Simulation summary

Formula, Space group, System, Theory, Remark, Volume per atom [A^3/atom], observed
fcc Ni, -, AFM stacking of FM (001) layers, LDA, -, 10.0, Ni (Fm-3m): volume = 10.94 Å³/atom (diffraction)
PbCrO3, Pm-3m, -, r2SCAN, not the ground state, 11.5, -
rutile-type F2Fe, -, -, MACE-MPA-0 (machine-learned potential), -, 12.9, volume = 12.16 Å³/atom (diffraction)
HgNa4P2, #166, -, rev-vdW-DF2, -, 26.2, volume = 26.32 Å³/atom (diffraction)
C2SiTa, #156, -, MACE-MPA-0 (machine-learned potential), -, 12.6, -
CsCl-type RbI, Pm-3m, -1% biaxial strain in the (001) plane, r2SCAN, -, 42.7, unstrained RbI (Fm-3m): volume = 49.21 Å³/atom (diffraction)
Ge4Ir3La2Mn3, #10, ε_biax = +1.5% in the (001) plane, MACE-MPA-0 (machine-learned potential), -, 18.0, -
CoNi3Ge2Si2, Pm, -, PET-OMat-S (machine-learned potential), -, 12.8, -
ordered Hg0.5Cd0.5S0.75Se0.25, #156, -, SevenNet-0 (machine-learned potential), -, 27.6, -
S2Sb2Te, #139, -, PET-MAD-S 1.6 (machine-learned potential), -, 25.6, -
InB5N4P2, Amm2, at 4.5 GPa, GFN1-xTB (tight binding), doubtful: it relaxed to a cell whose proportions differ from the given one's by over 8%, 10.8, -
Al2Cu3Rh3, #166, under 8 GPa, PET-MAD-S 1.6 (machine-learned potential), -, 12.6, -
CGeSiZr, #160, -, PET-OMAD-S (machine-learned potential), -, 18.3, -
Al2In5N7, #5, ε_biax = -1.6% in the (001) plane, GFN1-xTB (tight binding), -, 15.5, -
As5CZr6, #12, -, SevenNet-l3i5 (machine-learned potential), -, 19.4, -
Al4BN6Y, #156, -, PET-MAD-S 1.6 (machine-learned potential), -, 10.8, -
C3GeSi3Sn, #6, -, LDA, -, 13.6, -
CuNi2O3, #12, -, PBEsol, -, 8.9, -
MgSnS2, P4mm, -, rev-vdW-DF2, doubtful, 24.5, -
As17La6Ni6, #217, -, PBE, -, 20.9, -
BCo3FePr, #191, -, PBE, -, 13.1, -
RuBi2FeO6, C2/m, -, PET-OMat-S (machine-learned potential), -, 12.9, -
AlCl2Pd3Zr2, #119, -, PBE+D3(BJ), -, 19.9, -
antiperovskite Cr3GaN, Pm-3m, -, PBE, -, 11.2, -
InN3ScY, #12, "C2/m ordering, 57% unlike pairs", PBEsol, -, 12.7, -
Bi2Mg2Yb, #164, -, SevenNet-0 (machine-learned potential), -, 30.8, "volume = 29.57 Å³/atom (173 K, diffraction)"
TeI2, P42/mnm, -, SevenNet-0+D3(BJ) (machine-learned potential), doubtful: it relaxed to a cell whose proportions differ from the given one's by over 8%, 39.9, -
Ta, #229, under 5 GPa, r²SCAN+rVV10, -, 17.6, Ta (Im-3m) at ambient pressure: volume = 18.01 Å³/atom (diffraction)
F6HfRb2, #164, -, PET-OMat-S (machine-learned potential), -, 18.4, volume = 17.43 Å³/atom (diffraction)
CuPd3, #65, ε_biax = +0.8% in the (001) plane, PBE, -, 14.7, -
In2O5P, #2, ε_biax = -0.5% in the (001) plane, PBEsol, -, 12.5, unstrained In2O5P (P-1): volume = 12.28 Å³/atom (diffraction)
alpha-P2Zn3, -, -, r2SCAN, -, 18.3, volume = 18.59 Å³/atom (diffraction)